Crystal & Space group & measured & Theory & Remark & Volume [Å3/atom] \\
\hline
Ga₆Ni₄La & P-6m2 & - & SevenNet-0 (machine-learned potential) & - & 15.4 \\
Nb₃B₄ & Immm & volume 10.97 Å³/atom (diffraction) & DFT (PBEsol) & - & 10.3 \\
NiAs-type IrSb & - & - & PET-MAD-S 1.6 (machine-learned potential) & - & 19.7 \\
fluorite-type CoSi2 & Fm-3m & volume 12.87 Å³/atom (diffraction) & SOGGA11 & - & 13.1 \\
Al₃Fe₈ & R-3m & - & DFT (PBEsol) & - & 11.5 \\
Sr2IrPtSn4 & Amm2 & - & BLYP & - & 27.0 \\
AlBa₄ & I4/m & - & DFT (PBEsol) & - & 47.4 \\
W2MoSeS3Te2 & Cm & - & rev-vdW-DF2 & - & 20.8 \\
Ag₇AuCu & P312 & - & MS-B86bl & - & 16.6 \\
In₃NAsSb & Cm & - & PET-OMat-S (machine-learned potential) & - & 26.1 \\
NbV5C4 & P4/m & - & DFT (PBEsol) & - & 9.6 \\
SrSiS₃ & Pm-3m & - & r2SCAN meta-GGA & - & 20.2 \\
ordered Na₀.₅Li₀.₅S & I-4m2 & - & optB88-vdW & - & 25.8 \\
ordered SbBiSe₁.₅Te₁.₅ & Cm & - & rev-vdW-DF2 & - & 30.8 \\
ordered HgSe₀.₂Te₀.₈ & I-4 & - & PET-OMat-S+D3(BJ) (machine-learned potential) & - & 34.0 \\
GaAl₂Li₃S₆ & Cm & - & r2SCAN0 & - & 17.2 \\
Au₃Li₂NaC₆ & R32 & - & DFT (PBEsol) & - & 17.2 \\
Mo2Ru3Co & Cm & - & DFT (PBEsol) & - & 13.5 \\
In3Ga3P2Sb2As2 & C2 & - & r2SCAN meta-GGA & - & 26.6 \\
Zr4ZnInC2 & P-6m2 & - & DFT (PBEsol) & - & 17.3 \\
Ba5Se4Te & Immm & - & HSE06 hybrid DFT & - & 37.9 \\
Sr₅N₂SeS & Cm & - & PET-MAD-S 1.6 (machine-learned potential) & - & 25.9 \\
AgTi₂ & I4/mmm & - & DFT (PBEsol) & - & 16.6 \\
SnCaF₆ & Fm-3m & - & DFT (PBEsol) & - & 18.7 \\
Fe₇MnB₈ & Cm & - & DFT (PBEsol) & - & 7.8 \\
monoclinic manganese metagermanate & - & MnGeO3 (Pbca): volume 12.20 Å³/atom (diffraction) & r2SCAN meta-GGA & not the ground state & 11.9 \\
In5Sn6 & C2/m & - & DFT (PBEsol) & - & 26.9 \\
ordered Sr₀.₅Ca₀.₅O & I4₁/amd & - & DFT (PBEsol) & - & 15.3 \\
TiPd4Al3 & R-3m & - & r2SCAN meta-GGA & - & 14.6 \\
CdZr₂Mg₂ & I4/mmm & - & MACE-MPA-0 (machine-learned potential) & - & 21.9 \\
SnFeOsZr & P-43m & - & r2SCAN meta-GGA & - & 16.0 \\
LaAlSi2 & P-3m1 & volume 21.80 Å³/atom (diffraction) & r2SCAN meta-GGA & - & 21.7 \\